{"formula": "β-Si3N4", "sg": "P6_3/m", "case": "P63 before optimization", "measured": "Si3N4 (c (cubic), Fd-3m): band gap = 4.8 eV", "xc": "LAK", "calculated minimum direct band gap [eV]": 5.588}
{"formula": "anatase (TiO2)", "measured": "smallest direct gap = 3.5 eV (anatase)", "xc": "PBE0", "calculated minimum direct band gap [eV]": 4.728}
{"formula": "Pb2ZrHfO6", "sg": "P4mm", "xc": "GW (G0W0@PBE)", "calculated minimum direct band gap [eV]": 2.678}
{"formula": "PbO", "sg": "Pmn2_1", "measured": "PbO (P4/nmm): smallest direct gap = 2.84 eV (300 K, optical absorption)", "xc": "r2SCAN0", "calculated minimum direct band gap [eV]": 3.647}
{"formula": "BaSrTi2O6", "sg": "Pmm2", "case": "(100)-plane biaxial strain: +1%", "measured": "BaSrTi2O6 (alloy, Pm-3m): smallest direct gap = 3.96 eV (film, optical transmittance)", "xc": "DFT (PBEsol)", "calculated minimum direct band gap [eV]": 2.228}
{"formula": "ZrSSe", "case": "atomically thin sheet", "xc": "HSE06 hybrid DFT", "calculated minimum direct band gap [eV]": 1.402}
{"formula": "MgS", "sg": "Fm-3m", "case": "with the lattice vectors of MgSe", "xc": "GW (G0W0@PBE)", "calculated minimum direct band gap [eV]": 4.019}
{"formula": "Ga2AlP3", "sg": "P3m1", "case": "(11-20)-plane biaxial strain: -1%", "xc": "DFT (PBE)", "calculated minimum direct band gap [eV]": 1.784}
{"formula": "Pb4P2S5Te2", "sg": "R-3m", "xc": "HSE06 hybrid DFT", "calculated minimum direct band gap [eV]": 0.421}
{"formula": "NaPO3", "sg": "R3m", "case": "on the lattice of AgPO3", "xc": "GW (G0W0@PBEsol)", "calculated minimum direct band gap [eV]": 6.099}
{"formula": "Ba2TiSnO6", "sg": "Fm-3m", "xc": "HSE06 hybrid DFT", "calculated minimum direct band gap [eV]": 4.345}
{"formula": "6H-ZnS", "measured": "band gap = 3.84 eV (6H)", "xc": "DFT (PBEsol)", "calculated minimum direct band gap [eV]": 2.112}
{"formula": "Hf2PtNiSn2", "sg": "R3m", "case": "+1.5% biaxial strain in the (0001) plane", "xc": "DFT (PBEsol)", "calculated minimum direct band gap [eV]": 1.115}
{"formula": "MoTe2", "case": "sheet", "xc": "HSE06 hybrid DFT", "calculated minimum direct band gap [eV]": 1.804}
{"formula": "ordered Hf0.5Zr0.5O2", "sg": "Pmmn", "case": "(001)-plane biaxial strain: -1.6%", "xc": "GLLB-SC", "calculated minimum direct band gap [eV]": 7.453}
{"formula": "Zn3HgS2Se2", "sg": "Pmm2", "case": "on the lattice of Cd3HgS2Se2", "xc": "r2SCAN meta-GGA", "calculated minimum direct band gap [eV]": 0.541}
{"formula": "HBr phase III", "xc": "GLLB-SC", "calculated minimum direct band gap [eV]": 7.777}
{"formula": "MgCd2S2Se", "sg": "P3m1", "xc": "GW (G0W0@PBE)", "calculated minimum direct band gap [eV]": 1.946}
{"formula": "CsKCl2", "sg": "R-3m", "case": "-0.5% biaxial strain in the (0001) plane", "xc": "GW (G0W0@PBE)", "calculated minimum direct band gap [eV]": 7.686}
{"formula": "ordered MoSe1.5Te0.5", "sg": "P3m1", "measured": "MoSe1.5Te0.5 (alloy, P63/mmc): optical gap = 1.42 eV (1 layer, photoluminescence peak)", "xc": "GW (G0W0@LDA)", "remark": "doubtful", "calculated minimum direct band gap [eV]": 1.155}
{"formula": "B3PAs2", "sg": "Imm2", "case": "+2.4% biaxial strain in the (100) plane", "xc": "GFN1-xTB (tight binding)", "calculated minimum direct band gap [eV]": 2.293}
{"formula": "delafossite ScCuO2", "sg": "R-3m", "case": "[11-20]–[1-100] shear strain: +0.75%", "measured": "unstrained ScCuO2 (3-layer polytype, R-3m): optical gap = 3.88 eV (powder, UV-vis absorption spectra)", "xc": "HSE06+D3(BJ)-ATM", "calculated minimum direct band gap [eV]": 3.644}
{"formula": "arsenolite (As2O3)", "measured": "band gap = 4.0 eV (senarmontite type)", "xc": "HSE06@PBE", "calculated minimum direct band gap [eV]": 5.479}
{"formula": "AgSbSe2", "sg": "P3m1", "xc": "HSE06 hybrid DFT", "calculated minimum direct band gap [eV]": 0.743}
{"formula": "LaLuO3", "sg": "Pnma", "case": "+2% axial strain in the [001] direction", "measured": "LaLuO3 (Pnma): optical gap = 5.6 eV (at an unstated temperature, on a single crystal)", "xc": "PBE0@PBE", "calculated minimum direct band gap [eV]": 8.175}
{"formula": "ordered Ge0.25Si0.75O2", "sg": "C2/m", "case": "(001)-plane biaxial strain: +1%", "xc": "PBE0", "calculated minimum direct band gap [eV]": 6.531}
{"formula": "ordered Sn0.1Ge0.6Si0.3", "sg": "Cm", "case": "-1.2% axial strain in the [100] direction", "xc": "DFT (PBEsol)", "remark": "doubtful: the gap is so narrow that the bands may be crossed or inverted", "calculated minimum direct band gap [eV]": 0.463}
{"formula": "ScGa2AlO6", "sg": "Cm", "case": "(001)-plane biaxial strain: +1.5%", "xc": "DFT-LDA", "calculated minimum direct band gap [eV]": 3.274}
{"formula": "Mg2ZnO3", "sg": "P-3m1", "case": "-1.6% axial strain in the [0001] direction", "xc": "HSE06@PBE", "calculated minimum direct band gap [eV]": 5.237}
{"formula": "WZ InP", "measured": "InP (P63mc): band gap = 1.42 eV (nanostructure, 300 K, photoluminescence)", "xc": "HSE06 hybrid DFT", "calculated minimum direct band gap [eV]": 1.281}
{"formula": "B3 MgO", "case": "with the lattice vectors of ZnO", "measured": "unstrained MgO (magnesia, Fm-3m): band gap = 7.8 eV", "xc": "DFT-LDA", "calculated minimum direct band gap [eV]": 3.572}
{"formula": "Hf2ZrS2Se4", "sg": "Cm", "xc": "PBE+D3(BJ)", "calculated minimum direct band gap [eV]": 0.635}